According to HSE, Ba2SrTa2O8 (space group R-3m) (at the lattice parameters of Ba2SrV2O8) has a theoretical electronic band gap of 6.16 eV. According to GGA-PBEsol, In2TeSe (space group Fmmm) ((010) plane strained biaxially by -2.25%) has a theoretical electronic band gap of 0.00 eV. At the optB86b-vdW level, Ag2IrI6 (space group R-3) shows a theoretical electronic band gap of 0.00 eV. According to HSE, ScIn2Ga2N5 (space group R3m) has a theoretical electronic band gap of 1.62 eV. According to GW (G0W0 from HSE06), MgZn2O3 (space group P3m1) has a theoretical electronic band gap of 3.72 eV. Experimentally, MgZn2O3 (alloy, P63mc) has a band gap of 3.99 eV (film, optical transmission). According to WC, Cs4Ag2PBi (space group Amm2) has a theoretical electronic band gap of 0.86 eV. At the GGA-PBEsol level, Ge2ZrTiO6 (space group Pm) shows a theoretical electronic band gap of 2.41 eV. According to HSE, Cu2CdGeS4 (space group C2) has a theoretical electronic band gap of 1.82 eV. In experiments on Cu2CdGeS4 (orthorhombic, Pmn21), the band gap is 2.05 eV. According to PBEsol+SOC, CrHfPt6 (space group P4/mmm) has a theoretical electronic band gap of 0.00 eV. At the HSE06+D3 level, LiSbS2 (space group Pnma) shows a theoretical electronic band gap of 2.38 eV. At the TPSSh level, InGaZnO4 (space group R3m) (sheared by +4.5% between the [11-20] and [1-100] axes) shows a theoretical electronic band gap of 2.23 eV. When unstrained InGaZnO4 (R-3m) is measured, the band gap is 3.5 eV (single crystal). According to HSEsol, Hg5ZnS2Te4 (space group P3m1) has a theoretical electronic band gap of 0.00 eV. At the rev-vdW-DF2 level, ScGe2SbTe5 (space group P3m1) (external pressure of 3 GPa) shows a theoretical electronic band gap of 0.20 eV. At the evGW0@r²SCAN level, SnO2 (space group I4/m) shows a theoretical electronic band gap of 4.08 eV. Experiment gives SnO2 (P42/mnm) a band gap of 3.6 eV (n-type). At the GGA-PBEsol level, Ni2CuSe6 (space group C2/m) (-2% uniaxial strain along [010]) shows a theoretical electronic band gap of 0.00 eV. According to HSE, Ga5Al3As8 (space group R3m) has a theoretical electronic band gap of 1.66 eV.